r2SCAN+U gives Ba3Co10O17 in R-3m (remark: without LO-TO splitting) a highest optical phonon frequency at Γ of 724 1/cm. r2SCAN gives O6 Ru2 Sr1 in No. 193 (remark: without LO-TO splitting) a highest optical phonon frequency at Γ of 651 1/cm. As measured, O6 Ru2 Sr1 (layered hexagonal, Ru honeycomb, P-31m) has a highest zone-centre phonon of 632.5 cm⁻¹ (powder, 300 K, polarized Raman). r2SCAN predicts that F1 O2 Sb1 Sr1 in No. 11 (remark: without LO-TO splitting) has a highest optical phonon frequency at Γ of 708 1/cm. r2SCAN+rVV10 predicts that K3TaSe4 in Pnma (remark: without LO-TO splitting) has a highest optical phonon frequency at Γ of 298 1/cm.